Computed values

We ran DFT (r2SCAN) on InLuN$_{4}$Sc$_{2}$ (No. 123) and found that its theoretical electronic band gap is 0.9 eV. When HgMoO$_{6}$Sr$_{2}$ (No. 87) is calculated with hybrid DFT (HSE06), the theoretical minimum vertical band gap is 2.896 eV. In the lab, unstrained ZnS (β, F-43m) shows a band gap of 3.66 eV. When ZnS (P3m1) (-1.5% biaxial strain in the (10-10) plane) is calculated with DD-r²SCANH, the theoretical minimum vertical band gap is 3.954 eV. We ran hybrid DFT (HSE06) on CGe$_{3}$Si$_{3}$Zr (No. 25) and found that its atomic volume is 20 Å^3/atom. When ordered Ga$_{0.2}$Al$_{0.8}$N (No. 87) (uniaxial [001] strain of +1.5%) is calculated with DFT (r2SCAN), the strain energy is 1.842 meV atom⁻¹ and the σ (uniaxial, tension positive) is 4.723 GPa. We ran DFT (r2SCAN) on YRu2P2 (I4/mmm) and found that its ρ$_{calc}$ is 7.536 g/cm³, its average nearest-neighbor distance ⟨d$_{NN}$⟩ is 2.490 Å, its a-axis length is 4.032 Å, its length of lattice vector c is 9.569 Å and its average Y-site bond length (16 nearest neighbors) is 3.112 Å. When Ba$_{2}$CoO$_{2}$Se$_{2}$Zn (No. 156) (keeping the Sr$_{2}$CoZnO$_{2}$Se$_{2}$ lattice) is calculated with PBEsol+DMFT, the largest persistent d-electron local moment in the paramagnet is 2.799 Bohr magnetons and the largest instantaneous d-shell moment m$_{inst}$ is 2.840 Bohr magnetons. Measurements on CSi (R3m) at ambient pressure find a volume of 10.33 Å³/atom (diffraction). When CSi (No. 58) (at a pressure of 9 GPa) is calculated with DFT (r2SCAN), the atomic volume is 10 Å^3/atom. We ran DFT (PBEsol) on Ba$_{2}$Se$_{3}$ (No. 2) and found that its a-axis length is 5.092 Å, its lattice parameter b is 5.122 Å, its length of lattice vector c is 6.617 Å, its ρ$_{calc}$ is 5.198 g/cm³, its average nearest-neighbor distance ⟨d$_{NN}$⟩ is 2.894 Å and its ⟨d$_{NN}$⟩ for Se is 2.693 Å. We ran DFT (PBEsol) on BaK$_{2}$O$_{8}$W$_{2}$ (No. 166) and found that its atomic volume is 17 Å^3/atom. When HfPtSe$_{6}$Zr (No. 156) is calculated with rVV10, the elastic stiffness constant C$_{33}$ is 40.54 GPa, the elastic stiffness constant C$_{44}$ is 13.56 GPa and the ν$_{VRH}$ is 0.241. When stannite Ag$_{2}$CdSe$_{4}$Sn (ε$_{biax}$ = +4.5% in the (110) plane) is calculated with GAM (remark: without LO-TO splitting), the highest optical phonon frequency at Γ is 194 cm-1. When CaO$_{2}$Zn (No. 141) is calculated with DFT (PBEsol), the elastic stiffness constant C$_{33}$ is 314.1 GPa, the elastic stiffness constant C$_{44}$ is 56.19 GPa, the ν$_{VRH}$ is 0.297, the polycrystalline longitudinal sound velocity is 6.661 km s⁻¹, the speed of sound (shear waves, polycrystal) is 3.576 km s⁻¹ and the θ$_{D}$ from elastic constants is 523.0 K. We ran hybrid DFT (HSE06) on CuMg$_{4}$Pt (No. 97) and found that its theoretical electronic band gap is 0.0 eV. When CaPd$_{2}$Zn$_{2}$ (No. 69) is calculated with hybrid DFT (HSE06), the DOS within ~0.4 eV of E$_{F}$ is 0.282 states/eV per atom. We ran DFT (PBEsol) on K$_{2}$PbSb$_{2}$Sn (No. 156) and found that its atomic volume is 36 Å^3/atom.